EAM (force field) predicts that CoPt2Ni [Pmmm] (+1.5% biaxial strain in the (100) plane) has an average volume per atom of 12.9 Å³ per atom.
GGA-PBE gives DyCrSb₃ [Pbcm] a lattice parameter along the a axis of 12.72 Å, a cell parameter along the b axis of 6.198 Å and a lattice parameter c of 6.074 Å.
GGA-PBEsol predicts that zinc metastannate [R32] (-1% (0001) biaxial strain) has a strain energy Es of 2.554 meV per atom and a mean biaxial stress (tension positive) of -3.341 GPa.
r2SCAN+D3(BJ) predicts that Cu2ZnSnO4 [P4mm] has a density of electronic states g(E) within roughly 0.2 eV on either side of the Fermi level of 0.251 states/eV per atom.
PBE+U predicts that Pb₂SnV₆O₁₈ [R3m] has a net magnetic moment μ of 0.00 Bohr magnetons per atom.
r²SCAN gives ScInO₃ [R3c] (-4.5% (0001) biaxial strain) a strain energy Es of 55.81 meV per atom and a mean biaxial stress (tension positive) of -16.64 GPa.
HSE06@PBE predicts that KYCd₂Cl₈ [Cm] has a computed minimum direct band gap of 4.603 eV.
MACE-MPA-0 (machine-learned potential) predicts that Co₅Ag₆Cu [P3m1] (-3.6% equibiaxial strain in (10-10), other strain components zero) has a strain energy Es of 35.10 meV per atom and a mean biaxial stress (tension positive) of -11.77 GPa.
GGA-PBE gives PZT 50/50 [Pmm2] (remark: doubtful) a CBM effective mass of 1.04 m_e.
GGA-PBE predicts that Sc₂GaAlO₆ [Cm] has an E_form of -2.92 eV atom⁻¹.
MACE-MPA-0 (machine-learned potential) predicts that Sr₂HfNbO₆ [P4/mmm] has a shear modulus (VRH average) of 82.76 GPa, an aggregate Young's modulus Y (VRH) of 212.2 GPa, a Poisson's ratio νH in the Hill approximation of 0.282, a polycrystalline longitudinal elastic wave velocity vl of 6.490 km/s, a transverse elastic wave velocity in the polycrystal of 3.577 km/s and a Debye temperature from elastic constants of 493.3 K.
HSE06@PBE predicts that K₃NbO₈ [I-42m] has a computed minimum direct band gap of 5.258 eV.
MACE-MPA-0 (machine-learned potential) predicts that InAl₅N₅Sb [P3m1] (-2% (0001) biaxial strain) has an average volume per atom of 13.5 Å³ per atom.
PET-OMAD-S (machine-learned potential) predicts that Sc₂InN₃ [P-3m1] (-1% (10-10) biaxial strain) has a strain energy Es of 3.071 meV per atom and a mean biaxial stress (tension positive) of -4.274 GPa.
GGA-PBE predicts that InGaN₂ [Pmn2₁] (uniaxial strain ∥ [010]: +1%) has a strain energy Es of 0.844 meV per atom and a longitudinal stress in uniaxial tension (+) or compression (−) of 2.065 GPa.
DFT-LDA gives tungsten disulphide [R3m] an energy difference ΔE with respect to the trigonal prismatic 2H phase of 1.50 meV per atom.
PET-OMat-S (machine-learned potential) predicts that CoGe [R-3m] (-0.5% biaxial strain in the (11-20) plane) has a strain energy Es of 0.398 meV per atom and a mean biaxial stress (tension positive) of -0.980 GPa.
GGA-PBEsol gives MgAgZn₂ [Fm-3m] (remark: without LO-TO splitting) a highest Γ-point phonon frequency of 247 cm-1.
GGA-PBE predicts that Zn₃Al₂Ge₃N₈ [Pm] (uniaxial strain ∥ [100]: -1.6%) has a density of electronic states g(E) within roughly 0.4 eV on either side of the Fermi level of 0.138 states/eV per atom.
GGA-PBEsol predicts that ScIn2AlO6 [R3] has a lattice parameter along the a axis of 5.275 Å, a lattice parameter c of 13.99 Å, a ρ of 5.876 g/cm³, a mean nearest-neighbor separation of 1.985 Å, a shortest In nearest-neighbour distance of 2.113 Å and a d_max from In to its first coordination shell of 2.293 Å.
PET-OMAD-S (machine-learned potential) predicts that LaAgSb₂ [P4/nmm] (+2.4% equibiaxial strain in (100), other strain components zero) has a strain energy Es of 12.07 meV per atom and a mean biaxial stress (tension positive) of 3.053 GPa.
PET-OMat-S (machine-learned potential) gives LiRhPtBi [F-43m] an average volume per atom of 16.9 Å³ per atom.
GFN1-xTB (tight binding) predicts that GeSi₅N₈ [Pm] (-2.25% (100) biaxial strain) has a directionally averaged hole effective mass (harmonic mean) of 1.841 m_e, a strain energy Es of 12.44 meV per atom and a mean biaxial stress (tension positive) of -7.796 GPa.
HSE gives sodium lanthanum titanate [P4/mmm] a computed bandgap energy of 3.33 eV.
GGA-PBE gives barium titanium oxide [Amm2] (remark: doubtful) a lowest zone-centre optic mode frequency (negative when imaginary) of -61.60 cm-1.
GGA-PBE predicts that a 2D sheet of Mo₂SeTe₃ (-0.5% uniaxial strain along the shortest lattice vector) has a resulting in-plane strain in the transverse direction of 0.113 %.
GGA-PBE predicts that GeCuPF [P4/mmm] has a bulk modulus B0 of 76 GPa.
LAK gives NbMoPt₄Si₆ [Pm] an average volume per atom of 15.4 Å³ per atom.
rev-vdW-DF2 predicts that SnSb₂Te₄ [R-3m] (+0.8% (0001) biaxial strain) has a strain energy Es of 0.802 meV per atom and a mean biaxial stress (tension positive) of 0.497 GPa.
PET-OMat-S (machine-learned potential) gives KFeF3 [P4/mmm] an average volume per atom of 14.7 Å³ per atom. Measurements on KFeF3 (Pm-3m) find a volume of 13.98 Å³/atom (diffraction).
SevenNet-0 (machine-learned potential) gives K2ZnZrSe4 [F-43m] an average volume per atom of 43.7 Å³ per atom.
GGA-PBE gives Ge₆SSe₂Te₃ [C2] (+0.5% (001) biaxial strain) a strain energy Es of 0.130 meV per atom and a mean biaxial stress (tension positive) of 0.285 GPa.